{"formula": "ZnCa2H6", "sg": "I4/mmm", "xc": "r²SCAN", "theoretical band gap [eV]": 1.22}
{"formula": "AlAgH4", "sg": "I4_1/a", "case": "constrained to the NaAlH4 lattice", "xc": "PET-MAD-S 1.6 (machine-learned potential)", "remark": "without LO-TO splitting", "highest zone-center phonon frequency [cm-1]": 1596}
{"formula": "In2GaAlO6", "sg": "Cm", "case": "+2% biaxial strain in the (001) plane", "xc": "GGA-PBEsol", "volume [Å³/atom]": 11.9}
{"formula": "monoclinic HfO2", "xc": "GGA-PBEsol", "energy relative to the fluorite structure [meV/atom]": -69.45}
{"formula": "HgCdAsCl", "sg": "R3m", "case": "at a pressure of 1 GPa", "xc": "rSCAN", "density of states within about 0.2 eV of the Fermi level [states/eV per atom]": 0.126}
{"formula": "ScInN2", "sg": "I41/amd", "xc": "SevenNet-0+D3(BJ) (machine-learned potential)", "elastic constant C44 [GPa]": 100.1}
{"formula": "FePtPd2", "sg": "Fm-3m", "case": "at 4 GPa", "xc": "WC", "theoretical band gap [eV]": 0.00}
{"formula": "Cd4SeTe3", "sg": "Pmm2", "xc": "HSE06@PBE", "theoretical band gap [eV]": 1.18}
{"formula": "anatase TiO2", "sg": "I41/amd", "xc": "r²SCAN", "remark": "without LO-TO splitting", "highest zone-center phonon frequency [cm-1]": 639, "expt.": "highest zone-centre phonon 639 cm⁻¹ (anatase, powder, Raman)"}
{"formula": "TiZrSe4", "sg": "P2/m", "case": "under biaxial strain of -1.5% in the (100) plane", "xc": "PBE+D3(BJ)", "longest distance from Zr to its first shell of neighbours [Å]": 2.653, "strain normal to the (100) plane [%]": 0.752}
{"formula": "GaAlAsSb", "sg": "P3m1", "xc": "PET-MAD-S 1.6 (machine-learned potential)", "elastic constant C44 [GPa]": 27.75}
{"formula": "TiNbCo4", "sg": "Pmma", "xc": "GGA-PBEsol", "theoretical band gap [eV]": 0.00}
{"formula": "TaAlO4", "sg": "Cmc2_1", "case": "[001] axis strained uniaxially by -3%", "xc": "PBEsol0", "theoretical smallest direct gap [eV]": 5.282}
{"formula": "WMo3S8", "sg": "Imm2", "xc": "PBE+D3(BJ)", "remark": "doubtful", "mean electron effective mass [m_e]": 0.57}
{"formula": "GaTlTeSe", "sg": "Ama2", "xc": "GGA-PBE", "remark": "doubtful: it includes the strain energy of another functional's geometry", "energy relative to the Ima2 order [meV/atom]": -1.705}
{"formula": "SnGe4Si", "sg": "P3m1", "xc": "PET-OMat-S (machine-learned potential)", "elastic constant C44 [GPa]": 32.77, "Poisson's ratio (Hill average)": 0.226, "Vickers hardness (empirical estimate) [GPa]": 5.439, "longitudinal speed of sound in a polycrystal [km/s]": 4.600, "transverse speed of sound in a polycrystal [km/s]": 2.739, "elastic Debye temperature [K]": 307.9}